First-principles data

trigonal Cd₂HgZnTe₄ in P3m1, +4.5% [0001]/[112̄0] shear strain
functional: HISS
remark: without LO-TO splitting
highest zone-center phonon: 182 cm-1

Heusler MnRh₂Si
functional: PBEsol+DMFT
largest lasting moment of a d shell in the paramagnet: 3.850 μB
largest instantaneous moment of a d shell: 3.961 μB

orthorhombic PbAt₂ in Cmc2₁
functional: rVV10
calculated band gap: 1.31 eV

monoclinic ScBiO₄ in P2/c
functional: HSE06
highest zone-centre vibration of the computed cell: 699.3 cm⁻¹

high-temperature tetragonal NbPO₅, (100)-plane biaxial strain: +1.6%
functional: HSE06
lattice constant c: 4.220 Å
density: 3.853 g/cm³
mean distance to the nearest neighbour: 1.585 Å
shortest distance from Nb to its first shell of neighbours: 1.726 Å
longest distance from Nb to its first shell of neighbours: 2.010 Å
strain normal to the (100) plane: -0.592 %

tetragonal RbClF in I4/mmm
functional: PBEsol
static dielectric constant: 8.5

tetragonal MgAlNS in P4/mmm
functional: LAK
formation energy: -0.70 eV/atom

tetragonal Cu₂CaSiS₄ in I4̄2m
functional: PET-OMAD-S (machine-learned potential)
formation energy: -0.90 eV/atom

orthorhombic Bi₂SeO₆ in Ccce
functional: evGW@r2SCAN
calculated smallest direct gap: 3.929 eV

BeZnCd4Te6 in Cm
functional: r2SCAN
static dielectric constant: 10.3

trigonal HgZn₅S₃Se₃ in P3m1
functional: r2SCAN
density: 5.376 g/cm³
mean distance to the nearest neighbour: 2.396 Å
lattice constant a: 3.963 Å
lattice constant c: 19.54 Å
mean distance from the Hg site to its 4 nearest neighbours: 2.530 Å

tetragonal FeCo₂PdN in P4/mmm, +2.25% [110]/[001] shear strain
functional: MACE-MPA-0 (machine-learned potential)
remark: without LO-TO splitting
highest zone-center phonon: 421 cm-1

trigonal NaAgCdS₂ in P3m1
functional: PET-OMat-S (machine-learned potential)
bulk modulus: 33 GPa

monoclinic Cs₃RbPd₂Te₄ in C2
functional: r2SCAN
lattice constant a: 9.327 Å
lattice constant b: 11.17 Å
lattice constant c: 8.170 Å
density: 5.243 g/cm³
mean distance to the nearest neighbour: 3.125 Å
β of the conventional cell: 116.1 °

monoclinic Al₂PAs in P2₁/m
functional: LDA
lowest optical phonon at the zone centre (negative if imaginary): 59.66 cm⁻¹

tetragonal WAg₂Cu in I4/mmm, in the unit cell of WRh₂Cu
functional: r2SCAN
mean distance to the nearest neighbour: 2.653 Å
mean distance from the Ag site to its 12 nearest neighbours: 2.684 Å

monoclinic Ca₂Mg₂AgAu₃Zn₂ in C2
functional: r2SCAN
calculated band gap: 0.00 eV

tetragonal CaZnAsF in P4/nmm
functional: r2SCAN
remark: doubtful
hole mass (harmonic mean over directions): 0.393 m_e

rhombohedral B₄PSb₃ in R3m
functional: PET-OMAD-S (machine-learned potential)
volume: 16.2 Å³/atom

orthorhombic HfPtNiZn in Imm2
functional: r2SCAN+rVV10
volume: 14.9 Å³/atom

LiRu2Si in Fm-3m, on the lattice of LiCo2Si
functional: mBEEF
density of states within about 0.2 eV of the Fermi level: 0.693 states/eV per atom
mean Fermi velocity: 6.927 10⁵ m/s

Pb2Ca2IBr7 in Cm
functional: HSE06+D3(BJ)
electron effective mass: 0.60 m_e

Y2ScNa3O6 in C2/m
functional: r2SCAN
remark: doubtful
electron effective mass: 1.04 m_e

orthorhombic Mo₃WN₂ in Pmm2, uniaxial strain ε = -1% along [001]
functional: PET-OMat-S (machine-learned potential)
remark: without LO-TO splitting
highest zone-center phonon: 569 cm-1

K4H2SeSI2 in Pm
functional: LDA
electron effective mass: 0.33 m_e

rhombohedral NaYIn₂I₆ in R3
functional: PBEsol
hole mass (harmonic mean over directions): 1.393 m_e
shear modulus (Hill average): 3.56 GPa
Young's modulus (Hill average): 9.85 GPa
elastic constant C11: 21.27 GPa
elastic constant C12: 16.18 GPa

CuPt-ordered GaAlAs₂, (0001)-plane biaxial strain: -1.5%
functional: GW (G0W0@HSE06)
calculated smallest direct gap: 2.325 eV

hexagonal TaNbCN in P6̄m2
functional: PBEsol+SOC
density of states within about 0.2 eV of the Fermi level: 0.512 states/eV per atom

Nb2CoSi2 in Immm
functional: MACE-MPA-0 (machine-learned potential)
bulk modulus: 209 GPa

orthorhombic Ta₂O₅ in Cmmm, at p = 3 GPa
functional: HSE06
lattice constant a: 3.818 Å
lattice constant b: 12.96 Å
lattice constant c: 3.837 Å
density: 7.727 g/cm³
mean distance to the nearest neighbour: 1.923 Å
shortest distance from Ta to its first shell of neighbours: 1.889 Å
measured: Ta2O5 (phase not stated) at ambient pressure: density 8.2 g/cm³ (given as specific gravity)

rhombohedral CrCl₃ in R3̄c
functional: r2SCAN
magnetic moment: 0.00 μB/atom
measured: CrCl3 (rhombohedral low-temperature phase, R-3): saturation moment per atom 0.75 μB (in a saturating field, 2 K, magnetization)

trigonal CdP₂O₆ in P3̄1m
functional: PET-MAD-S 1.6 (machine-learned potential)
volume: 9.7 Å³/atom
measured: CdP2O6 (C2/c): volume 13.41 Å³/atom (296 K, diffraction)